Calculated properties

Crystal  Space group  Case  Theory  Remark  Result  measured
C7H10O5  P21  under 3 GPa  GLLB-SC  -  CBM effective mass 4.82 mₑ  -
As2BrClSr4  P-1  under 1.5 GPa  PET-MAD-S 1.6 (machine-learned potential)  -  mean atomic volume 30.3 Å^3/atom  -
O5Os4  Cmcm  -  DFT-PBEsol  -  B0 205 GPa  -
BaO6Sr5  C2/m  -  hybrid DFT (HSE06)  -  formation energy from the elements -2.75 eV per atom  -
CuInBr4  C2/m  -1.2% biaxial strain in the (100) plane  hybrid DFT (HSE06)  doubtful: the differences between the cells may be largely numerical noise or rounding  calculated smallest direct gap 1.061 eV  -
C4H5Cl3O3  P-1  under 6 GPa  HSE06+BSE  -  lowest direct exciton binding energy 2.707 eV; energy of the first bright exciton 5.020 eV; refractive index n at 589 nm with electron-hole interaction 1.857  -
Al4N2PSb  Amm2  -  DFT (r2SCAN)  -  calculated density 3.751 g cm⁻³; mean nearest-neighbor separation 2.070 Å; unit-cell parameter a 3.450 Å; length of lattice vector b 6.588 Å; cell length c 11.24 Å; average distance from the Al site to its first coordination shell 2.010 Å  -
MoRu5  Cmmm  -  SevenNet-l3i5 (machine-learned potential)  -  formation energy from the elements 0.04 eV per atom  -
Co3Pu  R-3m  -  PBEsol+SOC  doubtful: the run may have ended in a false, metastable or unconverged electronic or spin state  magnetic moment 0.00 μB/atom  -
Pb3SnS4  Cmmm  at 1.5 GPa  DFT (r2SCAN)  -  unit-cell parameter a 8.329 Å; length of lattice vector b 11.78 Å; cell length c 4.164 Å; calculated density 7.062 g cm⁻³; mean nearest-neighbor separation 2.927 Å; d_min(S–first shell) 2.910 Å  -
CCoIrMgRu  Pmmm  -  hybrid DFT (HSE06)  -  formation energy from the elements 0.00 eV per atom  -
D019 MoCo3  P63/mmc  +1% biaxial strain in the (0001) plane  DFT-PBEsol  -  mean atomic volume 11.2 Å^3/atom  unstrained MoCo3 (P63/mmc): volume 11.69 Å³/atom (diffraction)
Cu4FeS7Si2  C2  -  DFT (LDA)  not the ground state  magnetic moment 0.29 μB/atom  -
AgAlHfSe4  I-4  -  hybrid DFT (HSE06)  -  calculated Eg 2.68 eV  -
Co2Fe3Mn2  Cm  -  hybrid DFT (HSE06)  doubtful: it includes the strain energy of another functional's geometry  formation energy from the elements 0.24 eV per atom  -
F2InMoO  P4/mmm  -  DFT (r2SCAN)  -  mean atomic volume 14.6 Å^3/atom  -
GaMnSc  P4/nmm  -  DFT (LDA)  -  B0 98 GPa  -
Hg4SeSTe2  I-4  -  Stillinger-Weber (force field)  -  min. optical phonon freq. at Γ (imag. as negative) 55.24 cm-1  -
CrFe2S4  Cm  -  DFT (r2SCAN)  doubtful: the cells may be in different spin or electronic states, so their differences needn't come from the stated change  average distance from the Cr site to its 9 nearest neighbors 2.678 Å  -
Cs4IrS4  C2/m  -  DFT-PBEsol  not the ground state  elastic Debye temperature θD 131.9 K  -
TiO2  Fd-3m  -  hybrid DFT (HSE06)  -  calculated smallest direct gap 5.007 eV; Hill shear modulus 19.35 GPa; Young's modulus (Voigt–Reuss–Hill average) 54.65 GPa; VRH Poisson's ratio 0.412; vL (polycrystal) 8.379 km/s; transverse wave speed cT in a polycrystalline solid 3.236 km/s  TiO2 (P42/mnm): Young's modulus 285.1 GPa (Hill average of measured elastic constants); TiO2 (anatase, I41/amd): smallest direct gap 3.98 eV (experiment quoted from earlier work); TiO2 (rutile, P42/mnm): shear modulus 108.1 GPa, Poisson's ratio 0.27 (isotropic average), longitudinal speed of sound 9.26 km/s (polycrystal, Hill average from single-crystal data), transverse speed of sound 5.138 km/s (single crystal, 298 K, Hill average from single-crystal constants, ultrasonic pulse)
C6H10S2  P21/c  biaxial ε∥ = +0.75%, (001) plane  HSE06+D3  -  calculated Eg 4.76 eV  -
Ba2MnS3  Pnma  -  DFT-PBEsol  not the ground state  magnetic moment 0.83 μB/atom  -
IrLa2NiRu2  C2/m  -  MACE-MPA-0 (machine-learned potential)  -  mean atomic volume 18.5 Å^3/atom  -